First-principles data

| compound | space group | case | functional | result | experiment |
|---|---|---|---|---|---|
| NaCl-type AgF | - | - | MS2 | TO phonon at Γ 187 cm⁻¹ | zone-centre TO phonon = 176 cm⁻¹ (low temperature) |
| ThO2 | Fm-3m | - | LAK | lattice constant a 5.655 Å | a = 5.595 Å (fcc) |
| rock salt BaO | - | r²SCAN-relaxed geometry | HISS | theoretical band gap 3.89 eV | band gap = 3.98 eV (NaCl structure, 2 K, direct, at X) |
| Heusler Mn2VGa | Fm-3m | - | AM05 | magnetic moment 0.48 μB/atom | saturation moment per atom = 0.45 μB (polycrystal, 5 K, SQUID VSM magnetisation) |
| CsGdZnTe3 | Cmcm | r2SCAN+rVV10 optimized structure | LC-ωPBE | theoretical band gap 6.42 eV | band gap = 2.12 eV (orthorhombic, approximate) |
| MnGeP2 | I-42d | - | r2SCAN+rVV10 | cohesive energy 3.91 eV per atom | - |
| pseudobrookite-type MgTi2O5 | - | - | HSE06+D3 | bulk modulus 191 GPa | bulk modulus = 167 GPa (single crystal, high-pressure single-crystal X-ray diffraction to 8 GPa) |
| o-LuFeO3 | - | - | r2SCANh | theoretical band gap 3.11 eV | optical gap = 2.06 eV (taking the gap as direct, at an unstated temperature, from a Tauc plot of absorbance, on a powder) |
| Y3Al5O12 garnet | - | - | HSEsol | electronic permittivity 3.32 | electronic permittivity = 3.5 (garnet) |
| PbVO2(SeO3)F | Pbca | - | B3LYP | theoretical band gap 4.61 eV | PbVO2(SeO3)F (orthorhombic): band gap = 2.69 eV |
| chalcopyrite CuInTe2 | - | - | PBE+D3 | bulk modulus 49 GPa | bulk modulus = 36 GPa |
| orthorhombic SmCrO3 | - | - | r2SCANh | volume 11.2 Å³/atom | SmCrO3 (Pm-3m): volume = 11.50 Å³/atom (diffraction) |